DFT results

Formula	Symmetry	experiment	Functional	Result
pyrochlore Y2Ti2O7	Fd-3m	formation enthalpy -3870 kJ/mol (powder, 298.15 K, oxide melt solution calorimetry)	r2SCAN meta-GGA	heat of formation -3.6 eV per atom
Hf3Ni4As4	Immm	-	r2SCAN meta-GGA	average volume per atom 15 Å³ per atom
Fe3CoAl4	P4/mmm	-	r2SCAN meta-GGA	net magnetic moment μ 0.0 μB/atom
Sr4Nb3O10	I4/mmm	-	r2SCAN meta-GGA	calculated VBM–CBM gap 0.0 eV